Simulation summary

compound & symmetry & case & functional & result & lab value \\
\hline
Li$_{2}$BaCrO$_{4}$ (lithium barium chromium oxide) & #121 & - & r2SCAN meta-GGA & c$_{33}$ 122.0 GPa; c$_{44}$ 23.10 GPa; maximum local spin moment 1.618 μB; Hill-averaged Poisson ratio 0.336; longitudinal wave velocity of the polycrystalline aggregate 5.402 km s⁻¹; transverse wave speed c$_{T}$ in a polycrystalline solid 2.682 km s⁻¹ & - \\
Na$_{2}$CuF$_{4}$ (sodium copper fluoride) & #14 & (010) in-plane biaxial strain of +1.2% & r2SCAN meta-GGA & V/N 12.0 Å³ per atom & unstrained Na2CuF4 (P21/c): volume = 12.26 Å³/atom (diffraction) \\